- ordered Hf0.5Ti0.5Si2(010) surface (Amm2, orthorhombic), 7.2 Å thick layer: PBE electron work function 4.5 eV
- Sc5GaN6(100) surface (C2/m, monoclinic), 20.3 Å thick layer: PBE surface energy γ 1.1 J/m2
- NbWSe2Te2 (P-6m2, hexagonal), Sb_W defect, site fraction 1/4: PET-OMAD-S (machine-learned potential) (remark: doubtful: it includes the strain energy of another functional's geometry) substitution energy 2.5 eV
- Cd4ZnTe5 (Cm), Sb substituting for Te (site 5 of 5), 1 in 15: PBE (remark: doubtful: it includes the strain energy of another functional's geometry) substitution energy 1.6 eV
- ordered Hf0.5Ti0.5GeO4 (Immm, orthorhombic): PBE mean atomic volume 11 A^3/atom
- delta-titanium hydride(110) surface, 6.2 Å thick layer: r²SCAN computed band gap 0.0 eV [measured: bulk TiH2 (Fm-3m): band gap = 0 eV (metallic, no gap)]
- SnGeSi (P3m1, trigonal), Vac_Sn^{×} defect (next to 4 Ge), 24 atoms per supercell: LDA electronic DOS in a window of about ±0.4 eV centered on the Fermi energy 0.324 states/eV per atom
- ordered Ga0.5Al0.5N (P3m1, trigonal), Vac_N^{×} defect (site 6 of 6), supercell size: 48 atoms, reference: pure elements: PET-OMat-S (machine-learned potential) E_f 3.1 eV